First-principles data

| compound | symmetry | method | remark | result | experiment |
|---|---|---|---|---|---|
| GaAlAsP | R3m, No. 160 | HSE06 | - | computed E<sub>g</sub>^dir 2.07 eV; computed E<sub>g</sub>^SOC 1.98 eV; ρ<sub>calc</sub> 3.88 g/cm3; signed distance to the hull of all other phases (positive above) 34 meV/atom | - |
| MgMoTeO<sub>6</sub> | P2<sub>1</sub>2<sub>1</sub>2, No. 18 | HSE06 | - | computed E<sub>g</sub>^dir 4.27 eV | - |
| Ag<sub>2</sub>TeO<sub>3</sub> | P2<sub>1</sub>/c, No. 14 | HSEsol | - | computed E<sub>g</sub>^dir 3.31 eV; ρ<sub>calc</sub> 7.24 g/cm3; signed distance to the hull of all other phases (positive above) 64 meV/atom | - |
| InAl<sub>2</sub>P<sub>3</sub> | Cc, No. 9 | HSE06 | - | computed E<sub>g</sub>^dir 2.49 eV | - |
| Cu4Mo5O17 | P-1 | HSE06 | - | computed E<sub>g</sub>^dir 1.99 eV; ρ<sub>calc</sub> 5.16 g/cm3; signed distance to the hull of all other phases (positive above) 35 meV/atom | - |
| BaCaGa<sub>4</sub>O<sub>8</sub> | P-31m, No. 162 | HSEsol | - | computed E<sub>g</sub>^dir 4.62 eV; ρ<sub>calc</sub> 5.18 g/cm3; signed distance to the hull of all other phases (positive above) -3 meV/atom | - |
| Tb<sub>2</sub>PdO<sub>4</sub> | Cmce, No. 64 | HSE06 | 4f levels left out | computed E<sub>g</sub>^dir 1.97 eV | - |
| NbO(AsO<sub>4</sub>) | P4/n, No. 85 | HSE06 | - | computed E<sub>g</sub>^dir 5.07 eV | - |
| CsMgPdF<sub>5</sub> | Imma, No. 74 | PBE0 | - | computed E<sub>g</sub>^dir 4.12 eV; ρ<sub>calc</sub> 4.48 g/cm3; signed distance to the hull of all other phases (positive above) -16 meV/atom | - |
| LaGaTe2 | R-3m | HSE06 | - | computed E<sub>g</sub>^dir 1.90 eV | - |
| MgSnP<sub>2</sub> | I-42d, No. 122 | r2SCAN | - | computed E<sub>g</sub>^dir 1.76 eV | - |
| LiCrBr4 | P2/c | HSE06 | - | computed E<sub>g</sub>^dir 2.94 eV; computed E<sub>g</sub>^SOC 2.91 eV | - |
| MgGa2SnN4 | Pmn21 | HSE06 | - | computed E<sub>g</sub>^dir 2.57 eV; computed E<sub>g</sub>^SOC 2.57 eV | - |
| β-Ga<sub>2</sub>Se<sub>3</sub> | - | HSE06 | - | computed E<sub>g</sub>^dir 2.10 eV; ρ<sub>calc</sub> 4.90 g/cm3; signed distance to the hull of all other phases (positive above) -16 meV/atom | band gap 1.98 eV (β, 300 K, electrical) |
| GaAl3O6 | P-1 | HSE06 | - | computed E<sub>g</sub>^dir 5.95 eV; ρ<sub>calc</sub> 4.27 g/cm3; signed distance to the hull of all other phases (positive above) 11 meV/atom | GaAl3O6 (alloy, R-3c): band gap 7.88 eV (film, XPS energy-loss onset) |
| HgZn<sub>2</sub>Te<sub>3</sub> | Cc, No. 9 | HSE06 | - | computed E<sub>g</sub>^dir 1.37 eV | - |